Simulation summary

| Compound | Space group | System | observed | Functional | Remark | Result |
|---|---|---|---|---|---|---|
| gas-phase reaction AlEt3(NH2Me) → AlEt3 + MeNH2 | - | - | - | PBE0-D3(BJ) | - | reactant Al-N distance to the leaving group 2.061 Å; total bond order to the leaving ligand (Wiberg-Mayer analysis) 0.41; relaxed force constant of the dissociating bond 106 N/m; atoms-in-molecules (AIM) charge on the leaving ligand in the reactant 0.02 e; De to unrelaxed fragments 150 kJ/mol |
| HF-mediated Ge–Si bond scission in the SiGe model cluster GeH(GeH3)(SiH3)-SiH3 in water | - | reactants plus 3 explicit H2O, etchant conc. 1 M, direct non-adduct route | - | r2SCAN-D4/SMD//B3LYP-D4 | this method missed its lab check; the change with temperature is unreliable; ωB97M-V's barriers for Ge and SiGe are far above those from measured etch rates | log10 of the per-bond transition state theory rate in s⁻¹ at 80 °C in 1 M etchant -14.2 |
| S substituting for Co at the coincidence interface of B20 CoSi(001) with Ta-terminated WC-type TaN(0001) | - | substituting for Co 0.8 Å from the interface plane, one solute atom per 1.54 nm², matched at 8:21 surface cells, rotated by 0°, TaN strained by -0.5% and -1.5% | - | r2SCAN | not checked against measurements; an idealized interface, with no sites tried inside the TaN; the host has moments that may be an artifact; the interface was relaxed in a higher electronic state; the solute relaxes over 1 Å off that site | solute binding energy relative to a substitutional site in bulk CoSi, negative if bound -2.99 eV |
| Hf0.5Zr0.5O2:Er (6.25 cat%) in the monoclinic P21/c phase with compensating V_O on 1.56% of sites | - | fully relaxed Hf15Zr15Er2O63 supercell, one special quasi-random structure | - | HSE06 | - | average low-frequency dielectric constant at constant strain 17.8; lowest eigenvalue of the clamped static dielectric tensor 15.4; ε2^S (static, ε1^S ≤ ε2^S ≤ ε3^S, principal values) 18.2; largest eigenvalue of the static dielectric tensor at fixed strain 19.7 |
| second intermediate in the aqueous cleavage of the Si-As bond of Si(OH)3-AsH2 (a cluster model of arsenic-doped silicon) by HF | - | 3 further explicit waters, etchant at 1 mol/L, associative path; at this point: with the bond broken and a new group on the center | - | ωB97M-V/SMD//B3LYP-D4 | - | IAO charge on the central Si atom 2.00 e; leaving As atom charge (IAO) -0.62 e; WBI of the newly formed Si–F bond 0.62 |
| gaseous Mg(EtCp)2 | - | name: bis(ethylcyclopentadienyl)magnesium | - | ωB97M-V without VV10//ωB97X-D3(BJ) | not checked against measurements | average static electronic dipole polarizability 25.2 Å³ |
| MnP-type NiSi | Pnma | - | a = 5.186, b = 3.331 Å (orthorhombic Pnma, Pnma setting, powder XRD, on the paper's own axes) | RPBE | - | length of lattice vector a 5.2142 Å; b lattice parameter 3.3772 Å; unit cell dimension c 5.6696 Å |
| amorphous Al2O3 film on amorphous InGaZn4O7 | - | O atom (bonded to 2 Al at 1.79 to 1.89 Å and 1 Zn at 1.90 Å; 2.9 Å from the defect's centre; 0.1 Å into the amorphous InGaZn4O7 from the interface) at C on O's site with added H (charge +3; 1.8 Å into the amorphous InGaZn4O7 from the interface) in a stack | - | r2SCAN ΔSCF on HSE06 geometries | atoms' shifts narrowly missed their lab check; one small model of the interface; includes a wider rearrangement of the stack; a lower structure may be missing | O 1s XPS peak shift toward higher binding energy from the average position inside the amorphous InGaZn4O7 before the defect is introduced 0.59 eV |
| ring-C5 adsorbed on Ir(111) | - | ring-C5: a ring of bare carbon atoms | - | rev-vdW-DF2 | - | q_ads (Bader) -1.02 e; work function change upon adsorption at one adsorbate per 1.03 nm² -0.12 eV; largest harmonic frequency of the adsorbed species 1063 cm⁻¹ |
| gas-phase dissociation AlH(OMe) → Al(OMe) + H | - | - | - | PBE0-D3(BJ)//ωB97X-D3(BJ) | not checked against measurements | bond strength (BDE, 0 K) 1.47 eV |
| wurtzite GaN | P63mc | As incorporated on the Ga sublattice, charge state +2 | - | r2SCAN | such values missed their lab check, which had only other elements | initial-state Ga 2p BE shift vs. the perfect crystal (avg. of 12 atoms, 3.2 Å from defect center) 0.96 eV |
| deposition of MoSi2(s) from Mo(CO)6(g) and 2 SiH3N(CH3)2(g), releasing 2 HN(CH3)2(g), 6 CO(g) and 2 H2(g) | - | - | - | ωB97M-V with measured sublimation enthalpies and rev-vdW-DF2's formation energy of the solid | this method missed its lab check | ΔH(298 K) of reaction 1.12 eV |